copper germanium telluride (Cu₂GeTe₃) [Imm2] by DFT-r2SCAN -> modulus of elasticity in shear 25 GPa, tensile modulus 66 GPa
PdBe2 [Fd-3m] by DFT-r2SCAN -> theoretical E_gap 0.00 eV
Cu₂AlBSe₄ [I4̄] by DD-r2SCANH with spin-orbit coupling -> energy by which the lowest direct gap exceeds the band gap with the DD-r2SCANH functional 0.00 eV
Nb₂Cr₂C₃ [R3̄m] by DFT-r2SCAN -> maximum local moment m_max 1.99 μB, net magnetization 0.00 T, magnitude of the spin polarization at the Fermi level 0.00 %, min(E_non-FM) − E_FM -144 meV per magnetic atom
FeSb3 [Im-3] by DFT-r2SCAN -> compression modulus 72 GPa; vs lab value: bulk modulus = 86 GPa (skutterudite (CoAs3 type), powder, high-pressure XRD)
SrAg₂GeS₄ [I222] by r2SCAN+rVV10 -> theoretical density 4.72 g/cc, ΔE vs. competing phases -24 meV/atom, cohesive energy E_c 3.96 eV/atom; vs lab value: SrAg2GeS4 (tetragonal, I-42m): density = 4.688 g/cm³ (calculated from X-ray cell)
Al3O3(PO4) [R3m] by DFT-HSE06 -> total magnetic moment per atom 0.00 μB per atom
NdDy₃(0001) surface [P6₃/mmc] by DFT-r2SCAN (remark: on (0001), next to Dy and Nd) -> dissociative chemisorption energy of H₂ with fragments on neighbouring sites at the r²SCAN level -2.03 eV
Mn6Fe7 [R3m], (01-12) surface by DFT-r2SCAN -> surface energy σ 2.22 J m⁻²
Y₂Si(021) surface [Cmcm] by DFT-r2SCAN -> r2SCAN E_ads(CH₄, molecular) -0.25 eV
SrZnBi₂ [I4/mmm] by r2SCAN+rVV10 -> formation energy -0.54 eV/atom
V4Pt2CN [P-3m1], (0001) surface by DFT-r2SCAN -> surface energy σ 2.34 J m⁻²
Gd₂₄YGa₇O₄₈ [Cm] by DFT-r2SCAN -> theoretical density 7.61 g/cc, ΔE vs. competing phases 19 meV/atom, cohesive energy E_c 6.59 eV/atom
LaV47N24 [Cm], (111) surface by DFT-r2SCAN -> surface energy σ 2.49 J m⁻²
δ′-strontium metasilicate by DFT-r2SCAN -> modulus of elasticity in shear 45 GPa, tensile modulus 115 GPa
Gd₇Sc₈RuO₁₆ [Pm] by DFT-r2SCAN -> formation energy -2.86 eV/atom
Ag₈Cd₃Zn₁₂BeGa₈S₃₂ [P1] by r2SCANh -> volume 20.9 Å³ per atom
ZnPdP₂O₇(010) surface [Imma] by DFT-r2SCAN -> surface energy σ 0.76 J m⁻²
KAg₂PS₄ [I4̄2m] by DD-r2SCANH with spin-orbit coupling -> energy by which the lowest direct gap exceeds the band gap with the DD-r2SCANH functional 0.32 eV
Ba₃Ta₄O₁₂ [Im3̄m] by DFT-HSE06 -> theoretical E_gap 0.00 eV
Ba₈Sr₇WO₄(O₂)₁₄ [P1] by DFT-r2SCAN -> volume 16.2 Å³ per atom
Pb₂IBrF₂(001) surface [P4/nmm] by band alignment in G0W0 (on r2SCAN's bands) -> G0W0 ionization potential 7.79 eV, EA (G0W0, most stable surface) 4.19 eV
zinc oxysulfate (Zn₃O(SO₄)₂) [P2₁/m] by r2SCAN+rVV10 -> volume 12.1 Å³ per atom; vs lab value: volume = 12.29 Å³/atom (diffraction)
GaAl₃O₆ [P1̄] by DD-r2SCANH with spin-orbit coupling -> energy by which the lowest direct gap exceeds the band gap with the DD-r2SCANH functional 0.16 eV
Ag₂GeTe₂Se [Cmc2₁] by r2SCAN+rVV10 -> formation energy -0.08 eV/atom
TiSnO₄ [Cmmm] by the study of doping limits (r2SCAN, against HSE06's band edges) -> E_CBM − E_pin for n-type doping -0.312 eV, p-type Fermi level limit above E_v 1.11 eV
niobium germanium carbide MAX phase [P6₃/mmc] by DFT-r2SCAN -> formation energy -0.60 eV/atom
BaCuSeF [P4/nmm] by DFT-r2SCAN -> formation energy -2.25 eV/atom
Pr₂Ir₃Al(101̄1) surface [P6₃/mmc] by DFT-r2SCAN -> work function Φ 2.93 eV
Mg₃Ag₂Cd₃(112̄1) surface [P6̄2m], slab: large by RPBE -> ΔE_ads(OH) at the RPBE level -0.81 eV
NaAg₇(P₂O₇)₄ [C2] by DFT-r2SCAN -> theoretical density 4.40 g/cc, ΔE vs. competing phases 22 meV/atom, cohesive energy E_c 4.53 eV/atom
calcium orthostannate (Ca₂SnO₄) [Pbam] by DD-r2SCANH with spin-orbit coupling -> theoretical E_gap 5.74 eV; vs lab value: band gap = 5.05 eV